Simulation summary

trigonal Ga1 In1 N2 [#156], -2.4% biaxial strain in the (0001) plane by PBEsol => strain perpendicular to the (0001) plane 1.438 %
B2 NiTi [#221] by PBEsol => cell volume per atom 13.1 Å3/atom [experiment: NiTi (P21/m): volume 13.64 Å³/atom (diffraction)]
wurtzite HgTe [#186] by PBEsol => cell volume per atom 34.8 Å3/atom [experiment: HgTe (F-43m): volume 33.50 Å³/atom (diffraction)]
tetragonal Cu2 Te2 Tl1 [#139], at 3 GPa by PBE => length of lattice vector a 3.931 angstrom, length of lattice vector c 15.21 angstrom, ρ_calc 8.292 g/cm3, average distance from each atom to its closest neighbor 2.787 angstrom, shortest bond length from Tl to its first coordination sphere 3.468 angstrom, distance from Tl to its farthest first-shell neighbor 4.279 angstrom [experiment: Cu2 Te2 Tl1 (I4/mmm) at ambient pressure: c = 15.21 Å (single crystal, single-crystal X-ray diffraction)]
monoclinic Ge6 Si5 Sn1 [#5] by PBE => calculated band gap 0.47 eV
tetragonal Co1 Ge2 Pd1 Pt2 Si2 [#107] by PBEsol => electronic density of states near the Fermi level (within about 0.2 eV) 0.211 states/eV per atom
monoclinic Hf3 S4 Se2 [#8] by SevenNet-0+D3(BJ) (machine-learned potential) => isotropic shear modulus μ (Hill approximation) 25.09 GPa, isotropic Young's modulus in the Voigt–Reuss–Hill (VRH) scheme 63.09 GPa
Ga1 Sb1 Se1 Te2, free-standing 2D crystal by r2SCAN (remark: doubtful) => electron work function 5.30 eV
tetragonal Ca1 Pb1 Se6 Sn2 [#123] by LDA => electronic density of states near the Fermi level (within about 0.2 eV) 0.435 states/eV per atom
monoclinic Pd1 Pt3 Si4 [#6], +1.5% uniaxial strain along [100] by r2SCAN => cell volume per atom 15.1 Å3/atom
hexagonal Na3Bi [#194] by PBEsol+D4 => lowest optical-branch frequency at the BZ center (negative for an imaginary mode) 33.26 1/cm
tetragonal In1 Pt5 Si1 [#123] by PBE => lowest optical-branch frequency at the BZ center (negative for an imaginary mode) 60.58 1/cm
monoclinic Be1 F6 Gd1 K1 [#11] by PBE+U => length of lattice vector a 6.481 angstrom, lattice parameter b 5.960 angstrom, length of lattice vector c 7.240 angstrom, β (conventional cell) 112.9 °
trigonal Hf1 N3 Zr2 [#164], -1.2% uniaxial strain along [11-20] by PET-OMAD-S (machine-learned potential) => strain energy 1.633 meV atom⁻¹, uniaxial stress σ (positive in tension) -3.740 GPa
hexagonal-diamond Ge [#194] by r2SCAN (remark: doubtful: the gap is so narrow that the bands may be crossed or inverted) => calculated minimum direct band gap 0.090 eV
TiMoCSi [R3m], +2.4% shear strain between [11-20] and [1-100] by r2SCAN => average distance from each atom to its closest neighbor 2.235 angstrom, shortest bond length from Ti to its first coordination sphere 2.093 angstrom, distance from Ti to its farthest first-shell neighbor 2.104 angstrom